Task: estimate the HSE result for a (010) slab of HfPbS3 (Pnma, no. 62) (3.8 Å slab).
Answer: conduction band minimum below the vacuum level 3.8 eV

Q: What does PBE0@PBE give for a (010) slab of α-PbF2 (Pnma, no. 62) (9.6 Å slab)?
A: The calculated lowest direct band-gap energy E_dir is 6.304 eV.
In the lab, bulk PbF2 (CaF2 type, Fm-3m) shows a band gap of 5.0 eV (approximate).

Q: What does r2SCAN+D3(BJ) give for K4P3 (Cmcm, no. 63)?
A: The D(E) averaged from about 0.4 eV below to about 0.4 eV above E_F is 0.263 states/eV per atom.

Task: estimate the r²SCAN result for In substituting for Ga (site 1 of 6) in Ga6PAs5 (P3m1) (1 in 18).
Answer: lattice parameter a 3.985 angstrom, lattice constant c 19.72 angstrom, average distance from the dopant site to its 4 nearest neighbors 2.571 angstrom and relative variation of the volume per atom 1.210 %

Q: What does HSE06@PBE give for a (010) slab of AlIn3P4 (Cm, no. 8) (4.1 Å slab)?
A: The calculated lowest direct band-gap energy E_dir is 2.692 eV.
As measured, AlIn3P4 (alloy, P63mc) has a band gap of 2.05 eV (nanostructure, 300 K, cathodoluminescence).

Task: estimate the rev-vdW-DF2 result for FePTe3 (C2/m).
Answer: mean spacing of neighbouring layers 6.177 angstrom

Task: estimate the GGA-PBEsol result for corundum-type Ga2O3.
Answer: Γ-point frequency of the computational cell's topmost phonon branch 669.7 cm-1

Task: estimate the GGA-PBE result for a (11-20) slab of Cd3MgSe2Te2 (P3m1, no. 156) (4.5 Å slab).
Answer: E_surf 0.2 J/m²